Computed values

| Crystal | Symmetry | Case | Theory | Remark | Highest zone-center phonon [cm-1] | observed |
|---|---|---|---|---|---|---|
| Li3LaBi2 | P-3m1 | -1% biaxial strain in the (0001) plane | RPBE | without LO-TO splitting | 344 | - |
| trigonal ZrS2 | P-3m1, #164 | - | PBE+D3(BJ) | without LO-TO splitting | 324 | highest zone-centre phonon 332.7 cm⁻¹ (1T trigonal (phase I), powder, Raman scattering) |
| trigonal LaYO3 | P-3m1, #164 | under biaxial strain of +3.6% in the (0001) plane | DFT-LDA | without LO-TO splitting | 561 | - |
| Li2PdO2 | Immm | on the lattice of Li2CuO2 | PET-OMat-S (machine-learned potential) | without LO-TO splitting | 669 | - |
| orthorhombic MgAg2SiS4 | Pmn21, #31 | - | DFT (PBE) | without LO-TO splitting | 506 | - |
| VPbO4 | Cmmm | - | PET-OMat-S (machine-learned potential) | not the ground state; without LO-TO splitting | 682 | - |
| zinc-blende GeC | - | +3.6% [111] uniaxial strain | DFT (PBE) | without LO-TO splitting | 640 | - |
| trigonal W2Mo2S3Se5 | P3m1, #156 | at p = 6 GPa | PBE+D3(BJ) | without LO-TO splitting | 451 | - |
| orthorhombic Hf3ZrTiN5 | Imm2, #44 | - | PET-OMAD-S (machine-learned potential) | without LO-TO splitting | 582 | - |
| rock-salt HfC | - | +2% biaxial (001) strain at constant perpendicular cell length | DFT (PBEsol) | without LO-TO splitting | 453 | - |
| rhombohedral SnZr5N8 | R-3m, #166 | - | MACE-MPA-0 (machine-learned potential) | without LO-TO splitting | 602 | - |
| Sb4S3SeTe2 | - | atomically thin sheet | PET-OMat-S (machine-learned potential) | without LO-TO splitting | 247 | - |